DFT results

## pyrite-type TiO2
SevenNet-0 (machine-learned potential) results
G_VRH: 99.17 GPa
VRH-averaged elastic modulus E: 260.6 GPa
elastic constant C11: 388.4 GPa
elastic constant C12: 155.4 GPa
elastic constant C44: 89.03 GPa
Poisson's ratio from the Hill-averaged bulk and shear moduli: 0.314
measured: TiO2 (P42/mnm): Poisson's ratio = 0.28 (296 K, purity 99.6%, sample density 4.01 g/cm3); TiO2 (phase not stated): shear modulus = 110 GPa (typical, dense ceramic), Young's modulus = 290 GPa (ceramic)

## zinc-blende CdS (F-43m)
PET-OMat-S (machine-learned potential) results
G_VRH: 18.35 GPa
VRH-averaged elastic modulus E: 49.40 GPa
elastic constant C11: 67.60 GPa
elastic constant C12: 46.46 GPa
elastic constant C44: 26.53 GPa
Poisson's ratio from the Hill-averaged bulk and shear moduli: 0.346
measured: CdS (hexagonal, P63mc): shear modulus = 15 GPa (293 K, polycrystal average from single-crystal data), Young's modulus = 42 GPa (293 K, polycrystal average from single-crystal data), Poisson's ratio = 0.38 (polycrystal, 293 K)

## Ag2CuAl (#119)
EAM (force field) results
G_VRH: 37.74 GPa
VRH-averaged elastic modulus E: 102.7 GPa
elastic constant C11: 151.8 GPa
elastic constant C12: 111.8 GPa
elastic constant C13: 107.0 GPa
elastic constant C33: 154.2 GPa

## Ga6PAs2Sb3 (#6)
PBEsol results
G_VRH: 35.04 GPa
VRH-averaged elastic modulus E: 88.02 GPa

## Al5PAs4 (R3m)
GFN1-xTB (tight binding) results
G_VRH: 29.50 GPa
VRH-averaged elastic modulus E: 77.31 GPa
elastic constant C11: 115.0 GPa
elastic constant C12: 48.62 GPa
elastic constant C13: 40.47 GPa
elastic constant C33: 122.7 GPa

## ordered AuAl1.25Ga0.75 (#111), P-42m atomic arrangement with 58% mixed pairs
MACE-MPA-0 (machine-learned potential) results
G_VRH: 31.21 GPa
VRH-averaged elastic modulus E: 84.01 GPa
energy difference ΔE with respect to the P-43m ordered configuration: -1.545 meV per atom
Poisson's ratio from the Hill-averaged bulk and shear moduli: 0.346
longitudinal acoustic velocity (polycrystalline average): 4.002 km s⁻¹
polycrystalline transverse sound velocity: 1.943 km s⁻¹

## GaAl6Sb7 (#119)
PET-OMat-S (machine-learned potential) results
G_VRH: 28.32 GPa
VRH-averaged elastic modulus E: 71.17 GPa
elastic constant C11: 91.55 GPa
elastic constant C12: 19.06 GPa
elastic constant C13: 35.72 GPa
elastic constant C33: 74.56 GPa

## TaNbP2 (Imm2)
r2SCAN results
remark: doubtful
G_VRH: 112.0 GPa
VRH-averaged elastic modulus E: 284.0 GPa
Poisson's ratio from the Hill-averaged bulk and shear moduli: 0.268
longitudinal acoustic velocity (polycrystalline average): 6.338 km s⁻¹
polycrystalline transverse sound velocity: 3.569 km s⁻¹
θD from the mean sound velocity: 470.6 K

## AlNbN2 (#166)
MACE-MPA-0 (machine-learned potential) results
G_VRH: 152.6 GPa
VRH-averaged elastic modulus E: 383.9 GPa
elastic constant C11: 461.3 GPa
elastic constant C12: 194.4 GPa
elastic constant C13: 125.7 GPa
elastic constant C33: 565.4 GPa

## RbMgHBr2 (#47)
MACE-MPA-0 (machine-learned potential) results
G_VRH: 17.94 GPa
VRH-averaged elastic modulus E: 43.39 GPa
Poisson's ratio from the Hill-averaged bulk and shear moduli: 0.209
longitudinal acoustic velocity (polycrystalline average): 3.696 km s⁻¹
polycrystalline transverse sound velocity: 2.241 km s⁻¹
θD from the mean sound velocity: 251.6 K

## TiNb5W2C4 (#6)
PET-MAD-S 1.6 (machine-learned potential) results
G_VRH: 108.6 GPa
VRH-averaged elastic modulus E: 281.0 GPa

## SnO2 (#155)
PET-OMat-S (machine-learned potential) results
G_VRH: 8.90 GPa
VRH-averaged elastic modulus E: 23.82 GPa
elastic constant C11: 28.65 GPa
elastic constant C12: 12.37 GPa
elastic constant C13: 24.62 GPa
elastic constant C33: 80.28 GPa
measured: SnO2 (P42/mnm): shear modulus = 101 GPa (single crystal, Voigt-Reuss-Hill average of ultrasonic elastic constants), Young's modulus = 230 GPa (typical, dense ceramic)

## WPtSi (#62)
MACE-MPA-0 (machine-learned potential) results
remark: doubtful: it relaxed to a cell whose proportions differ from the given one's by over 8%
G_VRH: 52.56 GPa
VRH-averaged elastic modulus E: 147.3 GPa

## ordered CdSe0.5Te0.5 (#160)
bond-order (force field) results
G_VRH: 17.63 GPa
VRH-averaged elastic modulus E: 46.61 GPa
elastic constant C11: 68.33 GPa
elastic constant C12: 35.90 GPa
elastic constant C13: 28.27 GPa
elastic constant C33: 72.19 GPa

## beta-tin Ge (I41/amd)
PET-MAD-S 1.6 (machine-learned potential) results
G_VRH: 36.24 GPa
VRH-averaged elastic modulus E: 93.54 GPa
relative energy E_rel (reference: P43212 structure): 167.8 meV per atom
Poisson's ratio from the Hill-averaged bulk and shear moduli: 0.290
longitudinal acoustic velocity (polycrystalline average): 4.363 km s⁻¹
polycrystalline transverse sound velocity: 2.371 km s⁻¹
measured: Ge (Fd-3m): Young's modulus = 130.3 GPa (298 K, quasi-isotropic), Poisson's ratio = 0.207 (isotropic average of measured elastic constants), transverse speed of sound = 3.18 km/s (298 K, quasi-isotropic); Ge (cubic, Fd-3m): longitudinal speed of sound = 5.295 km/s (0 K); Ge (diamond, Fd-3m): shear modulus = 56.6 GPa (isotropic polycrystal average)

## In2AlSb3 (#20), lattice parameters set to Ga2AlSb3 values
r2SCAN results
G_VRH: 24.81 GPa
VRH-averaged elastic modulus E: 67.38 GPa
Poisson's ratio from the Hill-averaged bulk and shear moduli: 0.358
longitudinal acoustic velocity (polycrystalline average): 4.349 km s⁻¹
polycrystalline transverse sound velocity: 2.047 km s⁻¹

## ordered In0.5Ga0.5P (#156)
r2SCAN+rVV10 results
G_VRH: 41.99 GPa
VRH-averaged elastic modulus E: 106.7 GPa
elastic constant C11: 135.0 GPa
elastic constant C12: 51.31 GPa
elastic constant C13: 38.55 GPa

## epsilon-In2S3
PBE results
G_VRH: 22.78 GPa
VRH-averaged elastic modulus E: 61.68 GPa
elastic constant C11: 112.6 GPa
elastic constant C12: 64.04 GPa
elastic constant C13: 45.38 GPa

## Li4Zn2SiGeO8 (Pm)
MACE-MPA-0 (machine-learned potential) results
G_VRH: 45.29 GPa
VRH-averaged elastic modulus E: 115.8 GPa

## Fe2ZnB2 (#65)
MACE-MPA-0 (machine-learned potential) results
G_VRH: 122.5 GPa
VRH-averaged elastic modulus E: 300.1 GPa
Poisson's ratio from the Hill-averaged bulk and shear moduli: 0.225
longitudinal acoustic velocity (polycrystalline average): 6.906 km s⁻¹
polycrystalline transverse sound velocity: 4.115 km s⁻¹
θD from the mean sound velocity: 649.1 K

## Ba2SnRuO6 (P4/mmm)
SevenNet-0 (machine-learned potential) results
G_VRH: 68.91 GPa
VRH-averaged elastic modulus E: 177.2 GPa
Poisson's ratio from the Hill-averaged bulk and shear moduli: 0.285
longitudinal acoustic velocity (polycrystalline average): 5.755 km s⁻¹
polycrystalline transverse sound velocity: 3.154 km s⁻¹
θD from the mean sound velocity: 432.8 K

## ScGaAlN3 (#156)
PET-OMat-S (machine-learned potential) results
G_VRH: 72.48 GPa
VRH-averaged elastic modulus E: 188.6 GPa
elastic constant C11: 285.5 GPa
elastic constant C12: 97.28 GPa
elastic constant C13: 80.47 GPa
elastic constant C33: 333.2 GPa

## Sn2NCl (#166)
PET-OMAD-S (machine-learned potential) results
G_VRH: 19.58 GPa
VRH-averaged elastic modulus E: 53.00 GPa
elastic constant C11: 77.69 GPa
elastic constant C12: 33.41 GPa
elastic constant C13: 55.50 GPa
elastic constant C33: 137.3 GPa

## RuCoRh (#156)
MACE-MPA-0 (machine-learned potential) results
G_VRH: 145.2 GPa
VRH-averaged elastic modulus E: 368.4 GPa
elastic constant C11: 504.0 GPa
elastic constant C12: 179.2 GPa
elastic constant C13: 138.1 GPa
elastic constant C33: 475.4 GPa